Ba₅NiCu₄ in Cmcm by r2SCAN → magnetization M 0.0 μB/atom
Tl₂₃Cu₈MoBr₄₈ in P1̄ by r2SCAN+U+rVV10 → volume 29 Å3/atom
Hf3O in R-3c, (10-11) surface by r2SCAN → specific surface energy 2.2 J/m²
BiSbTeS₂ in Pnma by r2SCAN+D4 → volume 28 Å3/atom
GaCr₂RhO₆ in Pna2₁ by HSE06 → largest atomic magnetic moment 2.38 μ_B, volume magnetization μ0M 0.00 T, energy change from FM to the most stable non-FM ordering -12 meV per magnetic atom
Ba2In2Bi3 in C2/m, interstitial H by r2SCAN+rVV10 (remark: in a cell of 14 atoms) → H binding energy (one added atom) -0.24 eV, ΔV on adding one H atom -10.6 Å^3
ScMo(PO4)3 in R-3, interstitial Ag by r2SCAN → ΔV on adding one Ag atom 8.7 Å^3, Δμ_tot of the cell upon incorporation of a single Ag atom 1 μ_B
Ge₂Sb₂O₉ in C2/c, (110) surface by r2SCAN → specific surface energy 1.0 J/m²
MnPd₇ in Fm3̄m by r2SCAN → magnetization M 0.8 μB/atom
ScIr₂Si₂ in I4/mmm, (001) surface by r2SCAN → specific surface energy 1.6 J/m²
FeIrTa₂O₈ in Cmm2 by r2SCAN+U → G-modulus 91 GPa, elastic modulus 241 GPa
IrPtSi in F4̄3m, (111) surface by r2SCAN (remark: on the Ir side of (111), next to Ir) → CH₄ dissociation barrier starting from the gas-phase molecule at the r2SCAN level 0.66 eV, ΔE‡_diss(CH₄*, r²SCAN) 0.74 eV, r2SCAN transition-state energy for CH₄ dissociation 0.66 eV, r2SCAN energy of CH₄ fragments coadsorbed on neighboring sites 0.38 eV
Sn₉As₆OS₂ in Cm, (021) surface by r2SCAN → specific surface energy 0.4 J/m²
Sc₂HgB₃ in R3̄m by r2SCAN → magnetization M 0.0 μB/atom
Zr₂Sn in P6̄2m by r2SCAN → mass per unit volume 7.22 g/cc, E_compound − E_competing phases 31 meV/atom, atomization energy per atom 5.41 eV atom⁻¹, N(EF) 0.51 per eV per atom
PbBiO₂(IO₃) in Aem2 by r2SCAN+rVV10 → volume 18 Å3/atom
KTa₈C₄Se₈ in P3̄m1, (0001) surface, slab: large by the study of adsorption in BEEF-vdW (on RPBE's structures) → BEEF-vdW ensemble spread of the O* binding energy 0.13 eV
CaBe₂Ge₂ in I4/mmm, non-spin-polarized by r2SCAN → E_form -0.3 eV atom⁻¹
Co₃Cu₂Si in P2₁/m by r2SCAN → mass per unit volume 8.34 g/cc, E_compound − E_competing phases 62 meV/atom, atomization energy per atom 4.54 eV atom⁻¹, N(EF) 0.52 per eV per atom
α-SrHPO₄ in P1̄ by HSE06 → E_form -2.5 eV atom⁻¹; vs experimental value: SrHPO4 (phase not stated): formation enthalpy = -431.3 kcal/mol (298 K)
W6OBr3Cl7 in R32, (0001) surface by r2SCAN+rVV10 (remark: may be polar) → specific surface energy 1.4 J/m²
Cu₃Nb₄O₁₁ in R3̄c by r2SCAN → volume 12 Å3/atom
Sc4SnO in C2/c, (20-1) surface by r2SCAN → specific surface energy 1.1 J/m²
OsSbP in P2₁/c by HSE06 → calculated Eg (direct) 1.35 eV, bandgap calculated with spin–orbit coupling (SOC) 1.05 eV, mass per unit volume 10.74 g/cc, E_compound − E_competing phases 80 meV/atom
Na₂Nb₄Mo₂O₁₇ in P321, (0001) surface, slab: large by the study of adsorption in HSE06 (starting from r2SCAN's structures) → HSE06 adsorption energy of OH 2.61 eV
NaSbTe₂ in Fd3̄m by r2SCAN+rVV10 → hydrogenic donor binding energy 0.3 meV, donor Bohr radius 225.6 angstrom, static relative permittivity εr screening a point charge 91.6
Ag₂SiS₃ in C2/m by r2SCAN+rVV10 → magnetization M 0.0 μB/atom
K₂Os₂O₉ in P2₁ by r2SCAN → decomposition energy per O₂ released 0.50 eV per molecule, first-stage gravimetric O₂ release capacity 2.7 %
rock-salt AgI by r2SCAN+rVV10 → calculated Eg (direct) 3.11 eV; vs experimental value: AgI (P63mc): band gap = 2.8 eV
Zr₅In₇Ga₅Sn₃ in F222 by LDA → mass per unit volume 8.34 g/cc, E_compound − E_competing phases 18 meV/atom, N(EF) 0.23 per eV per atom
YIrZn in Pnma by r2SCAN → G-modulus 37 GPa, elastic modulus 101 GPa
Nd2Pd2O7 in Fd-3m by r2SCAN → mass per unit volume 7.27 g/cc, E_compound − E_competing phases -60 meV/atom